Crystal  Space group  System  Theory  Volume per atom [Å³ per atom]  measured
NaCs3Te4  Immm, #71  -  PET-OMAD-S (machine-learned potential)  46.4  -
Zn2Ni9Fe  P4/mmm, #123  external pressure of 2.5 GPa  PET-OMat-S (machine-learned potential)  11.1  -
Cd4GeSiO8  P2/m, #10  -  PET-MAD-S 1.6 (machine-learned potential)  11.1  -
Pd4AuDy  F-43m, #216  -  r2SCAN  17.3  -
Ni2IrTa  P4/mmm, #123  -  SevenNet-l3i5 (machine-learned potential)  13.5  -
IrOsLa2Si4  Amm2, #38  -  SevenNet-0 (machine-learned potential)  19.1  -
UPt2Si2  I4/mmm  -  PBEsol  16.5  UPt2Si2 (P4/nmm): volume = 17.07 Å³/atom (diffraction)
ZnSnTe2  P3m1, #156  -  HSE06+D3(BJ)  31.7  -
BiNa2Cs  Fm-3m, #225  -  LDA  31.7  -
NiRh4Si2  R-3m, #166  -  r2SCAN  13.2  -
InSbSe2  P4/mmm, #123  -  MACE-MPA-0 (machine-learned potential)  26.4  -
MgZnLa2Ge2  Immm  -  PET-MAD-S 1.6 (machine-learned potential)  24.1  -
Sn3SSeTe  C2, #5  -  r2SCAN  28.6  -
Ni2B  I4/mcm  -0.5% uniaxial strain along [001]  AM05  8.5  unstrained Ni2B (I4/mcm): volume = 8.82 Å³/atom (diffraction)
beta-V2Mg2O7  -  +1.5% (001) biaxial strain  PET-OMAD-S (machine-learned potential)  12.3  unstrained V2Mg2O7 (P-1): volume = 12.13 Å³/atom (diffraction)
Cs2Mg2Zn6As3P3  Fmm2  Fmm2 order with 47% unlike pairs  r2SCAN  23.2  -
Hf4B3C  Pm-3m, #221  -  PET-OMAD-S (machine-learned potential)  13.4  -
rutile-type IrO2  -  -  MACE-MPA-0 (machine-learned potential)  11.1  volume = 10.68 Å³/atom (diffraction)
Cu3MoTi4  P4/mmm, #123  [100] axis strained uniaxially by -2.4%  PBEsol  14.3  -
K2RbCsCl4  P2/m, #10  -  PBEsol  34.2  -
CO2-I  -  -  SCAN+rVV10  12.9  volume = 14.82 Å³/atom (150 K, diffraction)
AlCr4Mn  F-43m, #216  -  r2SCAN  12.4  -
Zn2PdMgTi8  I4/mmm, #139  -  r2SCAN  16.6  -
Mo2LaSiGeC  P4mm, #99  -  HISS  16.3  -
AuCl3  P21/c, #14  external pressure of 2 GPa  HSE06+D3  24.5  AuCl3 (P21/c) at ambient pressure: volume = 26.81 Å³/atom (diffraction)
ZnS  P3m1, #156  +1% (10-10) biaxial strain  PBEsol  19.4  unstrained ZnS (16-layer polytype, P63mc): volume = 19.78 Å³/atom (diffraction)
antifluorite Rb2O  Fm-3m, #225  external pressure of 1.5 GPa  optB88-vdW  24.8  Rb2O (Fm-3m) at ambient pressure: volume = 25.52 Å³/atom (diffraction)
Pb4SSe2Te  R3m  -  r²SCAN+rVV10+SOC  29.3  -
Pt8SbP2  C2/m, #12  -  PET-OMat-S (machine-learned potential)  16.4  -
chalcopyrite InAgS2  -  +2.25% (001) biaxial strain  HSE06  25.1  unstrained InAgS2 (I-42d): volume = 24.16 Å³/atom (diffraction)
Cs2NaCrF6  Fm-3m  -  HSE06  16.8  Cs2NaCrF6 (R-3m): volume = 17.06 Å³/atom (diffraction)
Zn2CoY3  P4/mmm, #123  -  SevenNet-0 (machine-learned potential)  21.5  -